First-principles data

optB88-vdW predicts that MgScTi (P4/nmm) has a density of states within about 0.2 eV of the Fermi level of 1.208 states/eV per atom. PBEsol+DMFT gives ReRh2 (Immm) a largest lasting moment of a d shell in the paramagnet of 0.074 μB, a largest instantaneous moment of a d shell of 1.281 μB and a mass enhancement of the quasiparticles of 1.099. MACE-MPA-0 (machine-learned potential) gives Ta2CSn (R-3m) a lowest optical phonon at the zone centre (negative if imaginary) of 64.92 cm⁻¹. PBEsol gives HfPtPd2 (P4/mmm) an elastic Debye temperature of 344.1 K. r²SCAN gives KNaTiF6 (P312) (+1% biaxial strain in the (10-10) plane) an energy relative to the unstrained cell of 0.354 meV/atom and a mean in-plane stress, positive in tension of 0.345 GPa. HSE06 gives Pb3Zr2HfO9 (P3m1) a density of 8.550 g/cm³, a mean distance to the nearest neighbour of 2.104 Å, a lattice constant a of 5.877 Å, a lattice constant c of 7.315 Å and a mean distance from the Hf site to its 6 nearest neighbours of 2.098 Å. TPSSh gives Ag2HfWO6 (R-3) (on the lattice of Na2HfWO6) a calculated smallest direct gap of 2.458 eV. PBEsol predicts that HfNi4Pt (F-43m) has a density of states within about 0.2 eV of the Fermi level of 1.016 states/eV per atom, a shear modulus (Hill average) of 110.3 GPa, a Young's modulus (Hill average) of 285.8 GPa, an elastic constant C11 of 369.2 GPa, an elastic constant C12 of 164.5 GPa and an elastic constant C44 of 115.9 GPa. LDA predicts that TiNb (Pm-3m) has a density of states within about 0.2 eV of the Fermi level of 1.832 states/eV per atom and a mean Fermi velocity of 4.062 10⁵ m/s. rev-vdW-DF2 gives rock-salt barium oxide (Fm-3m) a calculated smallest direct gap of 2.044 eV. When it is measured, the smallest direct gap is 3.98 eV (NaCl type, single crystal, 2 K, direct gap at X point). PBEsol gives Li3Au3H4F2 (Cm) (remark: without LO-TO splitting) a top optical phonon of 2152 cm-1. TPSS predicts that Cu2HgGeTe2SSe (Cm) has a density of states within about 0.4 eV of the Fermi level of 0.172 states/eV per atom. DD-RSH-CAM+SOC predicts that 3R delafossite YCuO2 (-1% biaxial strain in the (11-20) plane) has a calculated smallest direct gap of 5.016 eV. HSE06 gives CaBi2SO3 (Cm) a calculated band gap of 2.8 eV. AM05+SOC gives MgCdSeTe (Cc) (remark: doubtful: it includes the strain energy of another functional's geometry) an energy of formation of -0.7 eV/atom. HSE06 gives CaMn2As2 (P-3m1) (remark: not the ground state) a volume of 23 Å³/atom. r²SCAN predicts that Na2In3Cl5 (C2/m) has a volume of 28 Å³/atom. PET-OMat-S+D3(BJ) (machine-learned potential) predicts that CsGeP (P3m1) has a lowest optical phonon at the zone centre (negative if imaginary) of 67.85 cm⁻¹. r²SCAN predicts that ordered Ge0.125Si0.875 (I-42m) has a volume of 20 Å³/atom. r²SCAN predicts that In5SnSb3Te (P1) (-1.2% uniaxial strain along [010]) has an energy relative to the unstrained cell of 0.769 meV/atom and a uniaxial stress, positive in tension of -0.598 GPa. PBEsol predicts that AlB2-type titanium diboride (+1.2% biaxial strain in the (10-10) plane) has a volume of 9 Å³/atom. Measurements on unstrained TiB2 (P6/mmm) find a volume of 8.59 Å³/atom (diffraction). r²SCAN predicts that Ir2ZnAl (P4/mmm) (remark: doubtful) has a mean Fermi velocity of 10.75 10⁵ m/s. PBEsol predicts that Cu2ZnTiS4 (I-42m) (remark: doubtful) has a static permittivity of 15. HSE06+D3(BJ) predicts that TePI (P3m1) (on the lattice of TeAsI) has a calculated band gap of 1.1 eV. PBEsol predicts that TiSi4C5 (P3m1) has a calculated smallest direct gap of 1.532 eV. PBEsol predicts that Bi2SiO5 (Cmc21) (-3% uniaxial strain along [100], other dimensions held) has a static permittivity of 32. Measurements on unstrained Bi2SiO5 (orthorhombic, Cmc21) find a static permittivity of 30. r²SCAN+SOC predicts that HfNb2C2 (Immm) has a volume of 14 Å³/atom. MACE-MPA-0 (machine-learned potential) gives Mg2Hg2SeTe3 (P3m1) a bulk modulus of 34 GPa. r²SCAN gives Al2Tl2OSe3 (P3m1) (remark: without LO-TO splitting) a top optical phonon of 434 cm-1. rVV10 predicts that CuSnS3 (R-3) (-1.5% uniaxial strain along [0001]) has a volume of 21 Å³/atom. LDA predicts that VPt2Ga (Fm-3m) (on the lattice of VNi2Ga) has a net moment of 0.0 μB/atom. PET-MAD-S 1.6 (machine-learned potential) predicts that TlCdRhBr6 (P312) has a volume of 33 Å³/atom.